Calculated properties

Q: What does r2SCANh give for Ta<sub>3</sub>VO<sub>10</sub> [Pm] (-0.75% biaxial strain parallel to (100))?
A: The calculated band gap is 2.71 eV.

Task: estimate the r²SCAN result for YSc5N6 [Pmmm] (-0.8% biaxial strain in the (001) plane).
Answer: calculated band gap 0.32 eV

Q: What does rev-vdW-DF2 give for WMoSe<sub>2</sub>Te<sub>2</sub> [P3m1]?
A: The calculated band gap is 0.69 eV.

Task: estimate the HSE06+D4 result for Ga<sub>3</sub>PAs<sub>2</sub> [Imm2] (with the lattice vectors of In<sub>3</sub>PAs<sub>2</sub>).
Answer: calculated band gap 0.00 eV

Q: What does HSE06@PBE give for YPb<sub>2</sub>TaO<sub>6</sub> [P4/mmm] (under 12 GPa pressure)?
A: The calculated band gap is 3.16 eV.

Task: estimate the GW (G0W0 from PBE) result for ZnSiN<sub>2</sub> (zinc silicon nitride) [P3m1] (+2.4% biaxial strain parallel to (0001)).
Answer: calculated band gap 1.47 eV

Task: estimate the PW91 result for NaMnBi [P4/nmm] (+1.5% biaxial strain in the (110) plane).
Answer: calculated band gap 0.41 eV

Q: What does PBE0 give for Ba<sub>2</sub>PbTiO<sub>6</sub> [Fm-3m]?
A: The calculated band gap is 3.64 eV.

Task: estimate the LDA result for a two-dimensional (2D) nanosheet of ZrSnSSe<sub>3</sub> (uniaxial Δa/a<sub>0</sub> = +3.6%, with a the shortest lattice vector).
Answer: calculated band gap 0.00 eV

Task: estimate the PBEsol result for a two-dimensional (2D) nanosheet of In<sub>2</sub>ScSbSe<sub>2</sub>Te<sub>4</sub> (with the lattice vectors of Bi<sub>2</sub>ScSbSe<sub>2</sub>Te<sub>4</sub>).
Answer: calculated band gap 0.30 eV

Q: What does PBE give for SbO2 [Fm-3m] (on the lattice of BiO2)?
A: The calculated band gap is 0.00 eV.
In the lab, unstrained SbO2 (Pna21) shows a band gap of 3.26 eV (powder, UV-vis absorption at room temperature).

Task: estimate the PBEsol result for a two-dimensional (2D) nanosheet of CdO (cadmium monoxide) (with the lattice vectors of SnO).
Answer: calculated band gap 0.40 eV

Q: What does PBEsol give for Ruddlesden-Popper Sr<sub>2</sub>HfO<sub>4</sub>?
A: The calculated band gap is 3.70 eV.

Task: estimate the HSE06 result for a two-dimensional (2D) nanosheet of ordered W<sub>0.5</sub>Mo<sub>0.5</sub>S<sub>2</sub>.
Answer: calculated band gap 2.24 eV

Task: estimate the GW (G0W0 from PBE) result for ordered Sn<sub>0.5</sub>Si<sub>0.5</sub>O<sub>2</sub> [Cmmm] (with the lattice vectors of GeSiO<sub>4</sub>).
Answer: calculated band gap 6.73 eV

Q: What does HSE06 give for a sheet of Ge4P2BrCl?
A: The calculated band gap is 1.67 eV.